DFT results

GGA-PBEsol run on SrZr2Pt2 (space group I4/mmm) finished: DOS within ~0.2 eV of EF = 0.522 states/eV per atom, G_Hill = 40.65 GPa, Young's modulus (Voigt–Reuss–Hill average) = 108.4 GPa, single-crystal elastic constant C11 = 182.2 GPa, single-crystal elastic constant C12 = 73.21 GPa, single-crystal elastic constant C13 = 82.45 GPa
r²SCAN run on MgPd6Ta (space group #123) finished: DOS within ~0.2 eV of EF = 0.409 states/eV per atom
GGA-PBEsol run on AgGaGe5 (space group #123) finished: DOS within ~0.2 eV of EF = 0.349 states/eV per atom
GGA-PBEsol run on AgCaPd (space group #74) finished: DOS within ~0.2 eV of EF = 0.330 states/eV per atom, G_Hill = 36.53 GPa, Young's modulus (Voigt–Reuss–Hill average) = 96.26 GPa, directionally averaged bare plasma frequency = 4.542 eV, direction-averaged resistivity scaling figure of merit (ρ0λ) = 17.03 10⁻¹⁶ Ω m², isotropic Poisson ratio (VRH) = 0.318
AM05 run on F6PdRu (space group #148), +1% biaxial strain in the (0001) plane (remark: doubtful: a missing or small moment may come from starting with too little spin, or none) finished: DOS within ~0.2 eV of EF = 1.099 states/eV per atom, near-EF spin polarization = 12.93 %, maximum site-projected spin moment = 1.035 μB
vdW-DF2 run on HfMoRhZr (space group #99) finished: DOS within ~0.2 eV of EF = 0.864 states/eV per atom, ⟨vF⟩ = 3.235 10⁵ m/s
HSE run on CaLaIn4 (space group Imm2), -3% uniaxial strain along [100], other dimensions held finished: DOS within ~0.2 eV of EF = 0.428 states/eV per atom, total energy per atom referenced to zero strain = 7.813 meV/atom, axial stress under uniaxial loading (tensile positive) = -3.121 GPa
vdW-DF-C09 run on CHfSeZr (space group #187), on the lattice of HfZrCS finished: DOS within ~0.2 eV of EF = 0.171 states/eV per atom
r2SCAN+rVV10 run on HfSe3SnTe (space group #156) finished: DOS within ~0.2 eV of EF = 0.099 states/eV per atom
r²SCAN run on ordered Ta0.5Nb0.5Al2 (space group #216) finished: DOS within ~0.2 eV of EF = 0.620 states/eV per atom, directionally averaged bare plasma frequency = 5.142 eV, direction-averaged resistivity scaling figure of merit (ρ0λ) = 10.49 10⁻¹⁶ Ω m²
HSE run on Ga5HfZr2 (space group #107) finished: DOS within ~0.2 eV of EF = 0.385 states/eV per atom
optB88-vdW run on ZrPtPdZn (space group Imm2) finished: DOS within ~0.2 eV of EF = 0.598 states/eV per atom, ⟨vF⟩ = 4.850 10⁵ m/s
GFN1-xTB (tight binding) run on Ge5C3 (space group Cm), +1% biaxial strain in the (001) plane finished: DOS within ~0.2 eV of EF = 0.150 states/eV per atom, total energy per atom referenced to zero strain = 0.696 meV/atom, avg. in-plane stress (+ = tension) = 1.089 GPa
rSCAN run on La2O3Y (space group #164), +1.2% biaxial strain in the (0001) plane finished: DOS within ~0.2 eV of EF = 0.435 states/eV per atom, total energy per atom referenced to zero strain = 2.126 meV/atom, avg. in-plane stress (+ = tension) = 2.030 GPa
LDA run on Co2HfSi2 (space group #139), at 6 GPa finished: DOS within ~0.2 eV of EF = 0.454 states/eV per atom
vdW-DF2 run on AgTaTiW (space group #99) finished: DOS within ~0.2 eV of EF = 1.113 states/eV per atom, ⟨vF⟩ = 3.011 10⁵ m/s, directionally averaged bare plasma frequency = 4.290 eV, Drude ħω_p (ab-plane component) = 4.003 eV, unscreened plasma frequency along c = 4.811 eV, direction-averaged resistivity scaling figure of merit (ρ0λ) = 9.476 10⁻¹⁶ Ω m²
GGA-PBEsol run on MgHg2SSe2 (space group Immm) finished: DOS within ~0.2 eV of EF = 0.308 states/eV per atom
LDA run on SrTaIr (space group P4/nmm) finished: DOS within ~0.2 eV of EF = 0.729 states/eV per atom
WC run on ThCr2Si2-type Co2LaP2, at 6 GPa finished: DOS within ~0.2 eV of EF = 0.650 states/eV per atom, near-EF spin polarization = 28.39 %, maximum site-projected spin moment = 0.503 μB [experiment: Co2LaP2 (tetragonal, I4/mmm) at ambient pressure: ordered moment 0.4 μB (for Co)]
r²SCAN run on TiNbCoSi2 (space group I-4m2), at 7.5 GPa finished: DOS within ~0.2 eV of EF = 0.623 states/eV per atom, near-EF spin polarization = 20.77 %, maximum site-projected spin moment = 1.466 μB
r²SCAN run on CrGaRu2 (space group #225) finished: DOS within ~0.2 eV of EF = 1.083 states/eV per atom, ⟨vF⟩ = 1.909 10⁵ m/s, near-EF spin polarization = 77.29 %, maximum site-projected spin moment = 1.951 μB
AM05 run on AlCuTi (space group #71), on the lattice of TiAuAl finished: DOS within ~0.2 eV of EF = 0.942 states/eV per atom
rev-vdW-DF2 run on As2B5N2P (space group #160) finished: DOS within ~0.2 eV of EF = 0.036 states/eV per atom
rMS-RPBEl run on Ba2Ir2Zn (space group R-3m) finished: DOS within ~0.2 eV of EF = 0.654 states/eV per atom